hafnium nickel silicide (HfNi2Si2) (space group I4/mmm, No. 139), Ga_{Si}, doped with 10% gallium and biaxially strained by -1.6% in the (001) plane | PBE | density of states within about 0.4 eV of the Fermi level 0.576 states/eV per atom
Hg3O2Cl2 (space group P21/c, No. 14), (001)-oriented surface, 16.0 Å thin film | PBE (remark: doubtful: the cells may differ in a second way, such as a distortion that only some of them made, so their differences needn't come from the stated change) | mean distance to the nearest neighbour 2.156 Å | distance between the film's outermost nuclei 21.45 Å | shortest distance between two atoms 2.000 Å
YScN2 (space group P4/mmm), (110) surface, 21.3 Å film | BLYP | ionization energy 3.02 eV
aluminum gallium phosphide (Al3GaP4) (space group P-43m, No. 215), Al_{P}^{0}, 32-atom cell, chemical potentials of the pure elements | PBEsol (remark: doubtful: it includes the strain energy of another functional's geometry) | formation energy 4.06 eV
rocksalt ScN, (001)-oriented surface, 6.7 Å thin film | r²SCAN | ionization energy 3.63 eV
Si3GeSn2 (space group I-4m2, No. 119) | PW91 | electron effective mass 0.06 electron masses
Ti-Mo-Al compound TiMoAl6 (space group C2/m, No. 12), (010)-oriented surface, 3.8 Å thin film | rev-vdW-DF2 (remark: doubtful: it includes the strain energy of another functional's geometry) | surface energy 2.02 J/m²
copper indium gallium oxide (Cu4InGa3O8) (space group P2/m, No. 10), Hg_{Cu} (site 1 of 2), 1 out of 8 | WC | computed gap between filled and empty levels 0.000 eV
Ta-Nb-Ga compound TaNbGa6 (space group C2/m, No. 12), (010)-oriented surface, 7.7 Å thin film | PBE | density of states within about 0.2 eV of the Fermi level 0.537 states/eV per atom
cadmium zinc oxide (CdZnO2) (space group P4/mmm, No. 123), (110)-oriented surface, 4.5 Å thin film | PBEsol | surface energy 0.57 J/m²
tetragonal SrTiO3 (space group I4/mcm), (100) surface, 8.2 Å film | PBE | computed band gap 2.49 eV; vs lab value: SrTiO3 (perovskite, I4/mcm): band gap 3.25 eV (single crystal, 8 K, time-gated photoluminescence)
Ir-Ni-Cu-Al compound IrNiCuAl3 (space group P4mm, No. 99), (110)-oriented surface, 8.4 Å thin film | BLYP | work function 4.23 eV
indium iodide (InI), (001) surface slab, approximately 12 Å thick, with Tl on the outermost In sites | RPBE+D3 | ionization energy 4.68 eV
lithium tantalum niobium oxide (Li2TaNbO6) (space group R3, No. 146), W_{Ta}, 1 out of 4 | PBEsol | lattice constant a 5.142 Å | lattice constant c 13.76 Å | mean distance from the doped site to its 6 nearest neighbours 1.941 Å | change in volume per atom -0.104 %
Li6SbBi (space group R-3m), neutral Li vacancy (next to 1 Bi, 10 Li and 3 Sb), under -0.5% of biaxial strain in the (0001) plane ({111} on the underlying cubic axes), 32-atom cell, from the pure elements | PET-OMat-S (machine-learned potential) | formation energy 0.79 eV
B2 CoAl (space group Pm-3m), (110) surface, 9.9 Å film | PBE | work function 4.86 eV